HfMo(010) slab (Cmmm), 14.7 Å thick / optB86b-vdW / E_vac − E_F 4.16 eV
wurtzite SiGe (P63mc), As substituting for Ge, 1 in 18 / PET-OMat-S (machine-learned potential) / substitution energy E_sub 0.19 eV
BiSbTe3 (P2/m), freestanding sheet, 1-layer slab / HSE06 / electron affinity 4.17 eV
YScTa2O8 (P2), V_O^0 (next to 2 Ta and 1 Y), 24-atom supercell, referenced to the pure elements / r²SCAN / formation enthalpy 6.35 eV
Al6As5P (P31m) / GFN1-xTB (tight binding) / polycrystalline shear modulus in the Voigt-Reuss-Hill approximation 29.71 GPa / polycrystalline Young's modulus (Hill) 77.76 GPa / highest phonon frequency at q = 0 for the cell used in the calculation 400.3 cm-1 / mixing energy relative to AlP and AlAs in the P63mc structure -15.20 meV per atom
ilmenite ZnSnO3(10-11) slab, 8.9 Å thick / PBE0@PBE / VBM depth below vacuum 8.64 eV
ZnAl (R-3m), Zn_Al^0, supercell size: 50 atoms / PBE / mean radial displacement of the defect's first coordination shell (positive outward) -0.009 Å / max. displacement of host atoms 0.011 Å
Ga3AlO6 (Cm), Al_Ga^0 (site 3 of 3), 30-atom supercell, referenced to the pure elements / PBE / formation enthalpy -2.90 eV
A15 Nb3Ir, C_i^0, Nb-rich environment, 32 atoms per supercell / r²SCAN / formation enthalpy 1.92 eV
AlB2-type TiB2(11-20) slab, 9.1 Å thick / r²SCAN / calculated bandgap energy 0.00 eV; vs experiment: bulk TiB2 (P6/mmm): band gap = 0 eV (a metal, no gap)
Y3BiO4SeS (Amm2) / PBE / calculated bandgap energy 2.06 eV
Ti2PtNiSi2 (Pmc21), neutral Ti vacancy (next to 4 Ni, 2 Pt, 5 Si and 4 Ti), 24-atom cell, from the pure elements / PBE / formation enthalpy 3.23 eV
SnW2MoS8 (P3m1) / r²SCAN / density of states N(E) averaged over approximately E_F ± 0.4 eV 0.053 states/eV per atom
tetragonal GeS2 (I-42d), (110) surface, 13.8 Å film / PBEsol / ⟨d_NN⟩ 2.195 Å / extent of the slab's atomic coordinates along the surface normal 13.64 Å / separation of the closest pair of atoms 2.036 Å
TaMo3N4 (P-3m1) / PET-OMAD-S (machine-learned potential) / lowest optical-branch frequency at the BZ center (negative for an imaginary mode) 105.5 cm-1
W3AlC2 (P63/mmc), Cr_W (3-fold site), Cr doping level: 16.7% / PBEsol / unit-cell parameter a 3.004 Å / cell length c 18.38 Å / mean dopant-site bond length (CN = 3) 1.911 Å / relative change in volume per atom -2.841 %
In2AlAs3 (I-4m2), Hg_Al, 1 in every 5 substituted / LDA (remark: doubtful: it includes the strain energy of another functional's geometry) / substitution energy E_sub 1.64 eV
SnSi4C3Ge2 (Cm), Li_i^0, supercell size: 30 atoms / PBEsol / max. displacement of host atoms 0.131 Å
ZnIn2(101) slab (I4/mcm), 4.2 Å thick / PBE / density of states N(E) averaged over approximately E_F ± 0.2 eV 0.557 states/eV per atom
InAlS3(10-10) slab (P63/mmc), 10.2 Å thick / PBEsol / calculated bandgap energy 0.96 eV
TlI (I4/mmm), neutral Tl interstitial, under +1% of biaxial strain in the (001) plane, 32-atom cell / r²SCAN / calculated maximum bandgap in the neighbourhood of the Fermi energy 2.410 eV / calculated energy gap between occupied and unoccupied states 0.000 eV; vs experiment: undoped TlI (Cmcm): band gap = 2.87 eV (single crystal, 2 K, polarised reflectance)
Mg3Zn2O5 (R-3m) / PBEsol+D3(BJ) / calculated maximum bandgap in the neighbourhood of the Fermi energy 2.529 eV / calculated energy gap between occupied and unoccupied states 2.529 eV
Ag2PdO2 (Immm), (010) surface, 11.4 Å film / HSE03 / calculated bandgap energy 0.00 eV
TiO2(B) (C2/m), (001) face, 12.5 Å thick / r2SCAN+rVV10 / electron affinity 4.26 eV; vs experiment: TiO2 (phase not stated): electron affinity = 4.1 eV (from conduction band minimum versus vacuum)
B2 VFe(110) slab, 8.0 Å thick / LDA / density of states N(E) averaged over approximately E_F ± 0.2 eV 1.165 states/eV per atom / spin polarization ratio near the Fermi energy 18.47 % / largest atomic spin magnetic moment 0.295 Bohr magnetons
PtTe2(10-10) slab (P-3m1), 10.5 Å thick / PBE (remark: doubtful: it includes the strain energy of another functional's geometry) / specific surface energy 0.43 J/m2
MgZnSc4Se8 (F-43m) / PBE0 (remark: doubtful: it includes the strain energy of another functional's geometry) / mixing energy relative to MgSc2Se4 and ZnSc2Se4 in the I41/amd structure 0.940 meV per atom
HfZrNb2O8 (I-42m) / PBEsol / V/N 10.6 Å^3/atom
Li2MgMn3O8 (R-3m), neutral Li vacancy, 28-atom cell, from the pure elements / PBE (remark: doubtful: it includes the strain energy of another functional's geometry) / formation enthalpy 4.82 eV
ScAl2B5N8 (Cm) / PET-OMat-S (machine-learned potential) / Debye temperature from elastic wave velocities 960.8 K
Sn2SSe3 (P2/m), Cl substituting for S, 1 in 4 / PBE+D3(BJ) / substitution energy E_sub -0.59 eV
Hf4CN2 (I-4m2), (100) surface, 11.3 Å film / PET-OMAD-S (machine-learned potential) / specific surface energy 1.63 J/m2